Calculated properties

## CuRhHf<sub>4</sub> in #65
r2SCAN+rVV10 results
volume per atom: 18.3 A^3/atom

## Cu<sub>2</sub>SnIn in #187
DFT-LDA results
volume per atom: 17.5 A^3/atom

## Li2NiBr5 in Cm, +1.6% biaxial strain in the (010) plane
DFT (PBEsol) results
volume per atom: 24.7 A^3/atom

## LuCaNaH<sub>6</sub> in #174, (11-20) plane strained biaxially by +0.8%
PET-OMat-S+D3(BJ) (machine-learned potential) results
volume per atom: 10.5 A^3/atom

## GaY<sub>4</sub>Mg<sub>3</sub> in #123, (001) plane strained biaxially by +3%
DFT (r2SCAN) results
volume per atom: 26.9 A^3/atom

## ZnAg<sub>2</sub>Sc<sub>4</sub>Mg in #166
r2SCAN+D3(BJ) results
volume per atom: 19.8 A^3/atom

## TaVNi6 in Pmm2
DFT (r2SCAN) results
volume per atom: 11.5 A^3/atom

## In<sub>4</sub>Au<sub>3</sub>ZnMg<sub>2</sub>Sr<sub>2</sub> in #8
DFT (PBEsol) results
volume per atom: 23.5 A^3/atom

## Np<sub>3</sub>Te<sub>4</sub> in #220
MACE-MPA-0 (machine-learned potential) results
volume per atom: 28.6 A^3/atom
lab value: volume 29.71 Å³/atom (diffraction)

## Hf<sub>3</sub>In<sub>2</sub>N<sub>4</sub> in #164
DFT (r2SCAN) results
volume per atom: 13.5 A^3/atom

## IrSr<sub>2</sub>O<sub>4</sub> in #139, 15 GPa
MACE-MPA-0 (machine-learned potential) results
volume per atom: 13.0 A^3/atom
lab value: IrSr2O4 (I41/acd) at ambient pressure: volume 13.89 Å³/atom (diffraction)

## Zr3Co4Ge4 in Immm
PET-OMat-S (machine-learned potential) results
volume per atom: 15.1 A^3/atom